Task: estimate the HSE06@PBE result for ordered AlP0.75As0.25 in Cm (-3.6% uniaxial strain parallel to [010]).
Answer: calculated smallest direct gap 2.127 eV

Q: What does r2SCAN give for niobium molybdenum nitride (NbMoN2) in Pmm2 (lattice fixed to that of WMoN2)?
A: The density of states within about 0.2 eV of the Fermi level is 0.384 states/eV per atom and the mean Fermi velocity is 4.782 10⁵ m/s.

Task: estimate the PBE+D3(BJ) result for Mo2Se3Te in P-3m1 (P-3m1 order with 24% unlike pairs) (remark: doubtful: the gap is so narrow that the bands may be inverted).
Answer: mean electron effective mass 0.60 m_e

Q: What does MACE-MPA-0 (machine-learned potential) give for δ′-NbN (biaxially strained by +0.8% in the (0001) plane)?
A: The energy relative to the unstrained cell is 2.304 meV/atom and the mean in-plane stress, positive in tension is 4.241 GPa.

Q: What does r2SCAN+D3(BJ) give for InB7N8 in Cm?
A: The volume is 11.1 Å³/atom.

Task: estimate the PET-OMat-S (machine-learned potential) result for ordered HgSe0.5Te0.5 in P3m1 (lattice fixed to that of Cd2SeTe).
Answer: elastic constant C44 10.72 GPa, Poisson's ratio (Hill average) 0.360, longitudinal speed of sound in a polycrystal 2.753 km/s, transverse speed of sound in a polycrystal 1.287 km/s and elastic Debye temperature 134.4 K

Q: What does r2SCAN give for LaYAl2O6 in I-42m (-1.5% biaxial strain in the (001) plane)?
A: The volume is 10.3 Å³/atom.

Q: What does PET-OMat-S (machine-learned potential) give for ordered Sn0.25Ge0.75 in Cmcm?
A: The formation energy is 0.03 eV/atom.

Q: What does r2SCAN give for zirconium tantalum aluminum carbide (Zr3TaAl2C2) in P3m1 (+1.5% uniaxial strain parallel to [0001])?
A: The density of states within about 0.2 eV of the Fermi level is 0.335 states/eV per atom, the energy relative to the unstrained cell is 2.228 meV/atom and the uniaxial stress, positive in tension is 3.006 GPa.

Q: What does r2SCAN give for scandium aluminum oxide (ScAlO3) in C2/c?
A: The volume is 9.4 Å³/atom.
When ScAlO3 (Pnma) is measured, the volume is 9.30 Å³/atom (293 K, diffraction).

Q: What does PBE+D3(BJ) give for Cd3HgS2Se2 in Pmm2 (+1.5% biaxial strain in the (100) plane)?
A: The energy relative to the unstrained cell is 2.971 meV/atom and the mean in-plane stress, positive in tension is 1.151 GPa.

Q: What does PBEsol give for Co in Fm-3m?
A: The density of states within about 0.2 eV of the Fermi level is 1.145 states/eV per atom, the mean Fermi velocity is 3.726 10⁵ m/s, the spin polarisation near the Fermi level is -73.60 %, the shear modulus (Hill average) is 116.0 GPa, the Young's modulus (Hill average) is 300.0 GPa and the elastic constant C11 is 333.7 GPa.
In experiments on it, the Young's modulus is 199.7 GPa (β (fcc), 298 K) and the C11 is 225 GPa (298 K). In experiments on Co (P63/mmc), the shear modulus is 80 GPa (298 K).

Q: What does PBE+D3(BJ) give for W3MoS6Se2 in Cm (uniaxially strained by +1.6% along [001], zero transverse strain)?
A: The mean distance to the nearest neighbour is 2.430 Å, the shortest distance from S to its first shell of neighbours is 2.403 Å and the longest distance from S to its first shell of neighbours is 2.427 Å.

Q: What does PBEsol give for zincblende AlN (+2% uniaxial strain parallel to [001])?
A: The mean electronic relative permittivity is 4.656, the long-wavelength refractive index (mean over directions) is 2.158 and the birefringence (extraordinary less ordinary index) is -0.004.
In experiments on unstrained AlN (P63mc), the refractive index is 2.15 (at 413.3 nm). In experiments on unstrained AlN (zinc blende, F-43m), the electronic permittivity is 4.2.

Task: estimate the PBEsol result for the Mn-Fe-Ni compound MnFe2Ni3 in P2/m ((001) biaxial strain, ε_∥ = -2.25%, ε_⊥ = 0).
Answer: mean distance to the nearest neighbour 2.407 Å, shortest distance from Mn to its first shell of neighbours 2.407 Å and longest distance from Mn to its first shell of neighbours 2.462 Å

Task: estimate the PBE result for TaRuO4 in Cmmm (on the lattice of TaNbO4).
Answer: density of states within about 0.2 eV of the Fermi level 0.579 states/eV per atom

Task: estimate the HSE06@PBE result for cubic AlLaO3 in Pm-3m ((111) biaxial strain, ε_∥ = +2%, ε_⊥ = 0).
Answer: calculated band gap 5.05 eV
As measured, unstrained AlLaO3 (amorphous) has a band gap of 5.6 eV.

Q: What does r2SCAN give for zinc indium scandium oxide (Zn3InScO6) in R3m (lattice fixed to that of Zn3InGaO6)?
A: The mean electron effective mass is 0.32 m_e.

Q: What does LDA give for ordered PbS0.75Se0.25 in R-3m (-1.6% uniaxial strain parallel to [0001])?
A: The energy relative to the unstrained cell is 1.030 meV/atom and the uniaxial stress, positive in tension is -0.860 GPa.

Task: estimate the MACE-MPA-0 (machine-learned potential) result for the Hg-Nb compound HgNb2 in P6_3/mmc.
Answer: bulk modulus 161 GPa

Task: estimate the MACE-MPA-0 (machine-learned potential) result for the Ru-Rh-Co compound RuRhCo8 in P3m1 (-1% uniaxial strain parallel to [11-20]).
Answer: energy relative to the unstrained cell 1.096 meV/atom and uniaxial stress, positive in tension -3.030 GPa

Q: What does PBE give for the Mn-Ni-Ga compound Mn3Ni9Ga4 in P4/mmm (biaxially strained by -0.8% in the (001) plane)?
A: The volume is 12.0 Å³/atom.

Task: estimate the PBE result for HfO2 in P42/nmc (+1.5% shear strain between [001] and [100]).
Answer: calculated band gap 4.68 eV
Measurements on unstrained HfO2 (phase not stated) find a band gap of 5.93 eV.

Q: What does LDA give for Al2S3 in P61 (at 2 GPa)?
A: The volume is 19.3 Å³/atom.

Q: What does PBEsol give for ordered Hg0.5Zn0.5S in P6_3mc?
A: The volume is 22.2 Å³/atom.

Q: What does SevenNet-l3i5 (machine-learned potential) give for the Co-Hf-Ga compound Co2HfGa2 in I4/mmm (-1% uniaxial strain parallel to [001])?
A: The energy relative to the unstrained cell is 0.220 meV/atom and the uniaxial stress, positive in tension is -0.472 GPa.

Q: What does GLLB-SC give for YAlN2 in I41/amd?
A: The calculated smallest direct gap is 2.966 eV.

Task: estimate the LDA result for zirconium molybdenum sulfide (ZrMoS4) in P-6m2 (remark: doubtful).
Answer: density of states within about 0.2 eV of the Fermi level 0.188 states/eV per atom

Q: What does PBE give for AsFeO3 in R3m ([1-100]–[0001] shear strain: +4.5%)?
A: The hole mass (harmonic mean over directions) is 1.345 m_e, the largest spin moment on one atom is 3.758 μB, the energy relative to the unstrained cell is 0.769 meV/atom and the shear stress is 0.431 GPa.

Task: estimate the LAK result for NbMoSe2Te2 in P3m1.
Answer: density of states within about 0.2 eV of the Fermi level 0.509 states/eV per atom

Task: estimate the LDA result for a two-dimensional crystal of molybdenum telluride (MoTe2) (biaxially strained in plane by +1.2%).
Answer: energy relative to the unstrained cell 3.354 meV/atom and mean in-plane stress, positive in tension 1.324 N/m

Q: What does PBE+U give for barium vanadium fluoride (Ba3VF10) in Cmcm?
A: The net magnetic moment is 0.07 μB/atom.